Simulation summary

* Hf3W3Ge2Si (space group P-62m): MACE-MPA-0 (machine-learned potential) B0 204 GPa
* ZrPt₆Al (space group P4/mmm, #123): EAM (force field) atomic volume 16.1 Å^3/atom
* Zn₂SnGeP₄ (space group I4̄, #82), +1.2% shear, axes [100] and [001]: DFT-PBEsol (remark: doubtful) ε(0) 14.3
* SiSSe (space group Ima2, #46): evGW@r²SCAN calculated bandgap energy 4.79 eV
* Nb₃Rh (space group Fm3̄m, #225): BEEF-vdW atomic volume 17.0 Å^3/atom; vs expt.: Nb3Rh (Pm-3n): volume = 16.73 Å³/atom (diffraction)
* MgZn₃Se₃Te (space group P3m1, #156), biaxially strained by +0.5% in the (112̄0) plane: DFT-PBEsol wavenumber of the lowest-lying optical phonon at the Brillouin zone centre (negative if imaginary) 37.52 1/cm
* TiGaSi (space group Cmcm, #63), external pressure of 9 GPa: DFT-r2SCAN (remark: without LO-TO splitting) maximum zone-center phonon frequency (no LO-TO splitting) 436 1/cm
* Ti₄NbCo₅ (space group P4/mmm, #123): DFT-r2SCAN atomic volume 13.6 Å^3/atom
* Cs₂NaRhI₄Br₂ (space group C2/m, #12): MACE-MPA-0+D3(BJ) (machine-learned potential) (remark: without LO-TO splitting) maximum zone-center phonon frequency (no LO-TO splitting) 219 1/cm
* Sc₂HfRh₂ (space group P3̄m1, #164): DFT-HSE06 B0 121 GPa
* SrCu₂O₂ (space group I4₁/amd, #141), +1% [001] uniaxial strain: PET-OMAD-S (machine-learned potential) strain energy per atom 0.498 meV atom⁻¹, uniaxial stress σ (positive in tension) 1.170 GPa
* MnC₂N₂SeS (space group Cm, #8): r²SCAN+rVV10 (remark: not the ground state; without LO-TO splitting) maximum zone-center phonon frequency (no LO-TO splitting) 2153 1/cm
* CaLa₂ZrO₆ (space group R3, #146): DFT-PBEsol ε(0) 20.8
* AgHfPd₂ (space group P4/mmm, #123): DFT-PBEsol B0 167 GPa
* Hf2WIn (space group P4/mmm): AM05 B0 142 GPa
* Ba₄PI₂Br₃ (space group Cm, #8): DFT-r2SCAN density ρ 4.123 g cm⁻³, average nearest-neighbor distance 3.280 Å, a-axis lattice constant 21.21 Å, b-axis lattice constant 4.858 Å, c-axis length 9.024 Å, ∠(a, c) of the conventional cell 111.6 degrees